Calculated properties

At the rev-vdW-DF2 level, pyrite-type RuS2 in Pa-3 (at 9 GPa) shows a volume of 14.2 Å³ per atom. Experiment gives RuS2 (Pa-3) at ambient pressure a volume of 14.72 Å³/atom (diffraction).

According to MACE-MPA-0 (machine-learned potential), zinc-blende cadmium sulphide has a volume of 26.3 Å³ per atom. In the lab, it shows a volume of 24.81 Å³/atom (diffraction).

According to LDA, TaPF in P3m1, #156 (uniaxial strain ε = +2% along [1-100]) has a volume of 15.5 Å³ per atom.

According to MACE-MPA-0 (machine-learned potential), Zr3CN2 in P-3m1, #164 (uniaxial strain ε = +1.5% along [1-100]) has a volume of 12.6 Å³ per atom.

According to CHGNet 0.3.0 (machine-learned potential), AlBN2 in P3m1, #156 (uniaxial strain ε = +1.2% along [0001]) has a volume of 8.2 Å³ per atom.

At the PBE level, W2MoO9 in Cmmm (+3.6% biaxial strain in the (001) plane) shows a volume of 16.4 Å³ per atom.

At the PET-OMat-S (machine-learned potential) level, Ge2SiN4 in I-42d, #122 shows a volume of 11.0 Å³ per atom.

According to WC, Na3Hg in Fm-3m has a volume of 27.7 Å³ per atom.